| compound | symmetry | system | experimental value | method | volume [Å³ per atom] |
|---|---|---|---|---|---|
| Na₃TeF | Pm3̄m, No. 221 | (001)-plane biaxial strain: +1.5% | - | DFT-LDA | 19.6 |
| TaNbAu₆Zn₄ | P4/mmm, No. 123 | - | - | PET-OMat-S (machine-learned potential) | 16.7 |
| Sn₃Ge₃Se₅Te | P4mm, No. 99 | - | - | DFT (PBEsol) | 24.8 |
| InB₃N₃Sb | Cm, No. 8 | - | - | DFT (PBEsol) | 16.0 |
| Hf3SiO | Cmcm | - | - | DFT (PBEsol) | 15.5 |
| TiNb₄ | I4/m, No. 87 | - | - | r2SCAN meta-GGA | 17.8 |
| C₁₀H₈Cl₂AgI₂N₂ | P1̄, No. 2 | (001)-plane biaxial strain: -1.2% | - | rVV10 | 13.5 |
| dolomite-type CdMgC₂O₆ | R3̄, No. 148 | - | volume 10.30 Å³/atom (diffraction) | DFT (PBEsol) | 10.3 |
| W6Cu7 | R-3m | +1% uniaxial strain along [1-100] | - | SevenNet-0 (machine-learned potential) | 13.3 |
| AuCu₂GaS₄ | I4̄2m, No. 121 | (001)-plane biaxial strain: -2% | - | DFT (PBEsol) | 18.8 |
| VAu₄ | C2/m, No. 12 | (001)-plane biaxial strain: -2.4% | - | PET-OMat-S (machine-learned potential) | 16.9 |
| CaSc₂O₄ (calcium scandate) | Pnma, No. 62 | +4.5% strain applied along the [010] axis | unstrained CaSc2O4 (Pnma): volume 11.80 Å³/atom (diffraction) | r2SCAN meta-GGA | 12.1 |